WC gives a sheet of BiSbSe3 (+4.8% biaxial strain in its plane) (remark: doubtful: it includes the strain energy of another functional's geometry) a strain energy of 32.89 meV per atom.
PBEsol gives C3Si5 (Amm2) (remark: without LO-TO splitting) a highest optical phonon frequency at Γ of 846 cm⁻¹.
HSE06@PBE predicts that InGaN2 (P3m1) has a calculated Eg of 1.16 eV. In experiments on In0.5Ga0.5N (alloy, wurtzite, P63mc), the band gap is 1.75 eV (film, 295 K, optical absorption).
vdW-DF-cx gives a nanosheet of ordered W0.5Mo0.5Te2 a hole effective mass (harmonic mean over directions) of 0.539 m0.